DFT results

A sheet of LiH2N was studied in HSE06, where its cell length a equals 3.403 Å, its unit-cell parameter b equals 4.753 Å and its thickness excluding van der Waals radii equals 3.372 Å.
tetragonal GeSe2 (space group I-42d, #122) was studied in r²SCAN, where its cell length a equals 5.958 Å and its unit-cell edge length c equals 9.535 Å. Experimentally, it has a = 5.731, c = 9.691 Å (powder X-ray diffraction).
A Cl-for-O substitution (site 6 of 6) in orthorhombic SnTi2Pb3O9 (space group Pmm2, #25) (1 out of 18) was studied in r²SCAN, where its cell length a equals 3.921 Å, its unit-cell parameter b equals 11.75 Å, its unit-cell edge length c equals 4.806 Å, its doped-site bond distance d_avg, averaged over the 2 nearest neighbours equals 2.720 Å and its change in average atomic volume equals 12.63 %.
Within HSE06, a Li-for-Ag substitution in 2H delafossite AlAgO2 (1 out of 8) is found to have a cell length a of 2.884 Å, a unit-cell edge length c of 12.09 Å, a doped-site bond distance d_avg, averaged over the 2 nearest neighbours of 1.977 Å and a change in average atomic volume of -1.317 %.
tetragonal In2La4O (space group I4/mmm, #139) was studied in r²SCAN, where its cell length a equals 4.928 Å, its unit-cell edge length c equals 17.46 Å, its density equals 6.276 g cm⁻³, its average nearest-neighbor distance equals 2.866 Å and its minimum atomic pair distance r_min equals 2.464 Å.
Within r²SCAN, a Sb-for-S substitution (site 4 of 5) in monoclinic PtSn3S7Se (space group Cm, #8) (1 out of 14) is found to have a cell length a of 12.79 Å, a unit-cell parameter b of 7.447 Å, a unit-cell edge length c of 7.385 Å, a doped-site bond distance d_avg, averaged over the 3 nearest neighbours of 2.833 Å and a change in average atomic volume of 1.632 %.
Ge substituting for Si in Ba2MgSi2O7 (space group P-421m) (1 in 8) was studied in HSE06, where its cell length a equals 8.235 Å, its unit-cell edge length c equals 5.444 Å, its doped-site bond distance d_avg, averaged over the 4 nearest neighbours equals 1.753 Å and its change in average atomic volume equals 0.867 %.
Within r²SCAN, an Au-for-Pt substitution (next to 4 Co, 4 Ni and 4 Pt) in tetragonal Ni2Pt2Co (space group I4mm, #107) (1 out of 10) is found to have a cell length a of 2.691 Å, a unit-cell edge length c of 17.66 Å, a doped-site bond distance d_avg, averaged over the 12 nearest neighbours of 2.689 Å and a change in average atomic volume of 0.798 %.
Mg substituting for Ti in TiRhCo4 (space group F-43m) (1 in 4) was studied in r²SCAN (remark: doubtful), where its cell length a equals 6.649 Å, its doped-site bond distance d_avg, averaged over the 16 nearest neighbours equals 2.803 Å and its change in average atomic volume equals 0.785 %.
tetragonal GaNiV (space group I4mm, #107) was studied in r²SCAN, where its cell length a equals 2.676 Å, its unit-cell edge length c equals 10.38 Å, its density equals 8.010 g cm⁻³, its average nearest-neighbor distance equals 2.507 Å and its minimum atomic pair distance r_min equals 2.491 Å.
D019 Ir3W was studied in r²SCAN, where its cell length a equals 5.510 Å, its unit-cell edge length c equals 4.396 Å, its density equals 21.86 g cm⁻³, its average nearest-neighbor distance equals 2.712 Å and its average distance from W to its 12 nearest neighbors equals 2.735 Å. Experiment gives it a = 5.496, c = 4.39 Å (diffraction).
Within r²SCAN, Al substituting for Sn (site 5 of 5) in SiSn (space group Cm) (1 in 15) is found to have a cell length a of 7.340 Å, a unit-cell parameter b of 4.240 Å, a unit-cell edge length c of 17.44 Å, a doped-site bond distance d_avg, averaged over the 4 nearest neighbours of 2.537 Å and a change in average atomic volume of -1.152 %.
Within HSE06, trigonal Ag2SrSeTe (space group P3m1, #156) is found to have a cell length a of 4.588 Å, a unit-cell edge length c of 7.487 Å, a density of 6.203 g cm⁻³, an average nearest-neighbor distance of 2.875 Å and a minimum atomic pair distance r_min of 2.788 Å.
Within r²SCAN, Mg2Zn3Te5 (space group I-4m2) is found to have a cell length a of 4.409 Å and a unit-cell edge length c of 31.50 Å.
Within r²SCAN, Zr substituting for Ca in CaC6 (space group P63/mmc) (1 in 8) is found to have a cell length a of 4.325 Å, a unit-cell edge length c of 8.824 Å, a doped-site bond distance d_avg, averaged over the 12 nearest neighbours of 2.541 Å and a change in average atomic volume of -1.343 %.
cubic BiIrSc (space group F-43m, #216) was studied in r²SCAN, where its cell length a equals 6.449 Å.
Within r²SCAN, orthorhombic Al3Nb4 (space group Cmmm, #65) is found to have a cell length a of 5.188 Å, a unit-cell parameter b of 8.980 Å and a unit-cell edge length c of 5.033 Å.
Within r²SCAN, a vanadium-for-Ti substitution in orthorhombic RuTi2Sr3O9 (space group Cmmm, #65) (1 out of 4) (remark: doubtful) is found to have a cell length a of 5.504 Å, a unit-cell parameter b of 16.52 Å, a unit-cell edge length c of 3.914 Å, a doped-site bond distance d_avg, averaged over the 6 nearest neighbours of 1.908 Å and a change in average atomic volume of -1.033 %.
Sr substituting for Ca in Na3LiCa2N2I2 (space group Fmmm) (1 in 6) was studied in PBEsol, where its cell length a equals 8.975 Å, its unit-cell parameter b equals 9.568 Å, its unit-cell edge length c equals 9.926 Å, its doped-site bond distance d_avg, averaged over the 2 nearest neighbours equals 2.484 Å and its change in average atomic volume equals 1.489 %.
rhombohedral Mn3CrMo2 (space group R-3m, #166) was studied in r²SCAN, where its cell length a equals 4.739 Å and its unit-cell edge length c equals 11.40 Å.
Within r²SCAN, a Cu-for-Pd substitution (site 3 of 3) in tetragonal Ni2Pd3CoFe6 (space group P4mm, #99) (x_Cu = 8.33%) is found to have a cell length a of 2.669 Å, a unit-cell edge length c of 21.02 Å, a doped-site bond distance d_avg, averaged over the 12 nearest neighbours of 2.653 Å and a change in average atomic volume of -0.632 %.
W substituting for Te in TeO3 (space group R-3c) (1 in 8) was studied in HSE06, where its cell length a equals 4.982 Å, its unit-cell edge length c equals 13.00 Å, its doped-site bond distance d_avg, averaged over the 6 nearest neighbours equals 1.889 Å and its change in average atomic volume equals 1.405 %.
Within r²SCAN, a Sn-for-Ga substitution in hexagonal Ga2Cu3Y (space group P6/mmm, #191) (1 out of 12) is found to have a cell length a of 5.282 Å, a unit-cell edge length c of 3.945 Å, a doped-site bond distance d_avg, averaged over the 6 nearest neighbours of 2.573 Å and a change in average atomic volume of 1.604 %.
ZrCuSiAs (space group P4/nmm) was studied in r²SCAN, where its cell length a equals 3.649 Å, its unit-cell edge length c equals 9.728 Å, its density equals 6.611 g cm⁻³, its average nearest-neighbor distance equals 2.588 Å and its average distance from Si to its 8 nearest neighbors equals 2.699 Å. Experiment gives ZrCuSiAs (P4/nmm) a = 3.661, c = 9.604 Å (powder X-ray diffraction).
Within r²SCAN, an Ag-for-Zn substitution in cubic Zn4ScCa (space group F-43m, #216) (1 out of 16) is found to have a cell length a of 7.563 Å, a doped-site bond distance d_avg, averaged over the 6 nearest neighbours of 2.711 Å and a change in average atomic volume of 0.890 %.
Within r²SCAN, a Mg-for-Al substitution in purple plague (Al2Au) (x_Mg = 12.5%) is found to have a cell length a of 6.055 Å, a doped-site bond distance d_avg, averaged over the 4 nearest neighbours of 2.677 Å and a change in average atomic volume of 2.218 %.
Within r²SCAN, a Mn-for-Ti substitution in hexagonal Al2CuPtTi2 (space group P-6m2, #187) (1 out of 16) (remark: doubtful: the cells may be in different spin or electronic states, so their differences needn't come from the stated change) is found to have a cell length a of 4.326 Å, a unit-cell edge length c of 5.554 Å, a doped-site bond distance d_avg, averaged over the 14 nearest neighbours of 2.838 Å and a change in average atomic volume of 0.421 %.
monoclinic GaAuLa6 (space group C2/m, #12) was studied in r²SCAN, where its cell length a equals 7.840 Å, its unit-cell parameter b equals 7.843 Å and its unit-cell edge length c equals 8.958 Å.
Within PBEsol, orthorhombic InNiCoSb (space group Pmma, #51) is found to have a cell length a of 4.977 Å, a unit-cell parameter b of 3.951 Å and a unit-cell edge length c of 6.806 Å.
tetragonal Cu4Sc3Y (space group P4/mmm, #123) was studied in r²SCAN, where its cell length a equals 4.658 Å and its unit-cell edge length c equals 6.603 Å.
Within r²SCAN, tetragonal PdIr8 (space group I4/mmm, #139) is found to have a cell length a of 8.189 Å, a unit-cell edge length c of 3.854 Å, a density of 21.13 g cm⁻³, an average nearest-neighbor distance of 2.688 Å and a minimum atomic pair distance r_min of 2.671 Å.
tetragonal BiPtCa4O (space group I4mm, #107) was studied in r²SCAN, where its cell length a equals 4.630 Å and its unit-cell edge length c equals 16.05 Å.